First-principles data

| crystal | symmetry | case | functional | remark | electron work function [eV] | experimental value |
|---|---|---|---|---|---|---|
| (100) Mo2W5 surface | Fmmm | 6.4 Å film | PBE | - | 4.2 | - |
| (100) Li4Mg surface | C2/m | 6.8 Å film | PBEsol | - | 3.1 | - |
| 1T-TaS2 | P-3m1 | sheet, 5 layers | PBE | - | 5.1 | TaS2 (P-3m1): work function 5.2 eV |
| (010) NiPtSi2 surface | Pmc2_1 | 11.6 Å film | PBEsol | - | 4.8 | - |
| NbS4Se2Sn2 | Cm | 2D sheet, 2 layers | PBE+D3(BJ) | doubtful | 5.6 | - |
| (10-10) GeTiW surface | P-62m | 12.1 Å film | PBEsol | - | 4.4 | - |
| (001) monoclinic AgO surface | - | 5.4 Å film | PBE+D3(BJ) | - | 6.0 | - |
| BrCoS | Pmmn | 2D sheet, 1 layer | PBE | - | 5.8 | - |
| (110) N2TiZr surface | P4/mmm | 4.4 Å film | r2SCAN | - | 2.5 | - |
| (001) NTi surface | - | 10.4 Å film | r2SCAN | - | 2.7 | NTi (Fm-3m): work function 3.74 eV (approximate value) |
| MoNbSe4 | Cm | 2D sheet, 1 layer | r²SCAN+D3(BJ)-ATM | - | 5.6 | - |
| (110) AgLuOsY surface | F-43m | 9.7 Å film | PBEsol | - | 3.6 | - |
| C | Fmmm | 2D sheet, 5 layers | PBE | - | 4.2 | C (graphene, P63/mmc): work function 4.39 eV (monolayer, threshold X-PEEM) |
| Hg | - | slab model of the (101) surface, about 12 Å thick | PBEsol | - | 4.5 | - |
| AlCu | - | (001) film, about 13 Å thick (on the ordered crystal's own axes) | PBE | - | 4.4 | - |
| trigonal Te | P3121 | (0001) surface, 8.0 Å film | HSE06 | - | 4.7 | Te (A8, P3121): work function 4.76 eV (photoelectric) |